Calculated properties

Compound	Symmetry	System	Functional	Remark	Result	experiment
Nb3W2V	P4/mmm	-	HSE06 hybrid DFT	-	density of electronic states g(E) within roughly 0.2 eV on either side of the Fermi level 0.908 states/eV per atom; single-crystal elastic constant C11 331.5 GPa; single-crystal elastic constant C12 144.3 GPa; single-crystal elastic constant C13 198.0 GPa; single-crystal elastic constant C33 305.4 GPa; single-crystal elastic constant C44 -4.63 GPa	-
Sr2IrRuFe2Ge4	C222	-	BEEF-vdW	-	formation energy from the elements -0.38 eV per atom	-
GdCuOSe	P4/nmm	+2.25% [100] uniaxial strain	MACE-MPA-0 (machine-learned potential)	-	lowest zone-centre optic mode frequency (negative when imaginary) 36.19 cm⁻¹	-
PbMg4SeTe4	I4/mmm	at 2 GPa	PET-MAD-S 1.6 (machine-learned potential)	-	volume per atom 26.0 Å^3/atom	-
SnGeSi4	I-4m2	-	GFN1-xTB (tight binding)	-	incompressibility 79 GPa	-
CaPb2SnTe4	P4/mmm	+2.4% biaxial strain in the (001) plane	r2SCAN meta-GGA	-	E(ε) − E(0) 13.15 meV per atom; mean in-plane stress σ∥ (positive = tensile) 2.423 GPa	-
ScPt2Pb	Fm-3m	at the lattice parameters of ScCo2Pb	DFT-LDA	-	density of electronic states g(E) within roughly 0.2 eV on either side of the Fermi level 0.465 states/eV per atom; mean magnitude of the group velocity on the Fermi surface 6.684 10⁵ m/s	-
Pt3ZrS5Te3	P3m1	-	DFT-LDA	-	density of electronic states g(E) within roughly 0.4 eV on either side of the Fermi level 0.313 states/eV per atom	-
SnSi3	P-6m2	-	rMS-RPBEl	-	density of electronic states g(E) within roughly 0.2 eV on either side of the Fermi level 0.089 states/eV per atom	-
Ba3FeBi2O9	P-3m1	shear strain of +4.5% between the [11-20] and [1-100] directions	HISS	-	calculated electronic band gap 0.00 eV	-
ordered In0.5Ga0.25Al0.25Sb0.75As0.25	P1	-	r2SCAN-L	-	volume per atom 30.4 Å^3/atom	-
Cs2NaGaF6	Fm-3m	-	vdW-DF-cx	-	lowest zone-centre optic mode frequency (negative when imaginary) 79.79 cm⁻¹	-
AsF4	P1	-	DFT-LDA	-	calculated electronic band gap 4.15 eV	-
CuAgGa2Se2Te2	P1	at the lattice parameters of CuAgAl2Se2Te2	HSE06 hybrid DFT	-	calculated Eg (direct) 1.242 eV	-
AuCu2Zn	P4/mmm	-	DFT (PBEsol)	-	single-crystal elastic constant C13 140.6 GPa; single-crystal elastic constant C33 185.6 GPa; single-crystal elastic constant C44 69.80 GPa; VRH Poisson's ratio 0.367; longitudinal sound speed in the polycrystalline material 4.220 km s⁻¹; aggregate shear-wave velocity VS 1.932 km s⁻¹	-
CaMn2Bi2	P21/m	-	HSE06 hybrid DFT	not the ground state; doubtful: it relaxed to a cell whose proportions differ from the given one's by over 8%	density of electronic states g(E) within roughly 0.2 eV on either side of the Fermi level 0.196 states/eV per atom; DOS spin polarization near EF -40.34 %; max. atomic spin moment ms 4.717 μ_B	CaMn2Bi2 (trigonal CaAl2Si2-type, P-3m1): ordered moment 3.85 μB (for Mn, neutron diffraction)
ScNaTe2	P-42_1m	at the lattice parameters of ScAgTe2	evGW@r2SCAN	-	calculated Eg (direct) 2.008 eV	-
B8P3As4Sb	Pm	-	HSE06 hybrid DFT	-	calculated electronic band gap 1.39 eV	-
In2AlGaSe4	P1	-0.8% biaxial strain in the (001) plane	DFT (PBEsol)	without LO-TO splitting	highest optical phonon frequency at Γ 375 cm⁻¹	-
PdAu2AgIn	P3m1	-	HSE06 hybrid DFT	-	formation energy from the elements -0.18 eV per atom	-
ordered W0.5Mo0.5Ge2	P4/mmm	-	HISS	-	calculated electronic band gap 0.00 eV	-
Zr2Fe2Ga	C2/m	-	rev-vdW-DF2	-	density of electronic states g(E) within roughly 0.4 eV on either side of the Fermi level 0.917 states/eV per atom	-
Ag2ZnSnS4 (AZTS)	I-4	under an applied pressure of 2 GPa	HSE06 hybrid DFT	-	lowest zone-centre optic mode frequency (negative when imaginary) 33.68 cm⁻¹	-
ZrVMo	P3m1	-	optPBE-vdW	-	density of electronic states g(E) within roughly 0.2 eV on either side of the Fermi level 1.165 states/eV per atom; mean magnitude of the group velocity on the Fermi surface 3.203 10⁵ m/s; direction-averaged Drude plasma frequency 5.058 eV; intraband plasma frequency ωp (E ∥ ab) 4.579 eV; Drude plasma frequency for light polarized along c 5.902 eV; ρ0λ averaged over transport directions 7.951 10⁻¹⁶ Ω m²	-